First-principles data

Crystal; Symmetry; Case; Theory; Result; lab value
monoclinic Na2MnRuO4; P2/m, monoclinic; -; DFT-HSE06; "theoretical smallest direct band-gap energy Eg,dir 2.07 eV; mass density 5.18 g/cm3"; -
Rh2As3; Pbcn; -; DFT-PBE; "mass density 8.05 g/cm3; energy above the convex hull of competing phases 173 meV per atom; energy of cohesion 4.39 eV/atom; total DOS at the Fermi energy 0.63 per eV per atom"; -
TaWNi3Ir3; P-6m2; -; DFT-r2SCAN; magnetization M 0.10 μ_B/atom; -
CrOF; Pnma; -; r2SCAN+U; E_form -2.58 eV/atom; -
tetragonal SrCaSeS; P4/mmm, tetragonal; -; vdW-DF-cx; theoretical E_gap 2.18 eV; -
SrGe(BO3)2; P21/c; -; DFT-r2SCAN; cell volume per atom 10.8 Å³ per atom; -
orthorhombic CoSiSb; Pmn21, orthorhombic; spin-unpolarized; DFT-r2SCAN; "mass density 6.98 g/cm3; energy of cohesion 3.93 eV/atom; total DOS at the Fermi energy 0.575 per eV per atom"; -
hexagonal Hf3Ni2PtAl3; P-62m, hexagonal; -; DFT-r2SCAN; "mass density 10.63 g/cm3; energy above the convex hull of competing phases 5 meV per atom; energy of cohesion 5.80 eV/atom; total DOS at the Fermi energy 0.28 per eV per atom"; -
monoclinic Al3SbSe4; C2/m, monoclinic; -; DD-r2SCANH with spin-orbit coupling; theoretical E_gap 2.33 eV; -
tetragonal Lu12Ni2In3; I4/mmm, tetragonal; -; DFT-r2SCAN; cell volume per atom 25.2 Å³ per atom; -
tetragonal ThOsAl2P; I4mm, tetragonal; -; DFT-r2SCAN; "mass density 8.97 g/cm3; energy of cohesion 5.75 eV/atom; total DOS at the Fermi energy 0.37 per eV per atom"; -
triclinic Hg2OCl; P-1, triclinic; -; r2SCAN+D4; magnetization M 0.00 μ_B/atom; -
orthorhombic LiFePO4; Pnma, orthorhombic; -; r2SCAN+U; "largest site-resolved magnetic moment 3.46 Bohr magnetons; magnetic polarization J 0.00 T; energy of the lowest non-ferromagnetic order relative to the ferromagnetic state -12.7 meV per magnetic atom"; ordered moment 3.8 μB (olivine, for Fe, neutron diffraction), saturation moment per atom 0.6286 μB (orthorhombic olivine, single crystal, in a saturating field, 5 K, pulsed-field magnetization)
SrHS(OH); P21/m; -; r2SCAN+rVV10; E_form -1.56 eV/atom; -
cubic Cs2AuInCl6; Fm-3m, cubic; -; DFT-HSE06; theoretical smallest direct band-gap energy Eg,dir 0.74 eV; -
cubic RhSbSe; P213, cubic; -; DFT-HSE06; theoretical E_gap 1.21 eV; -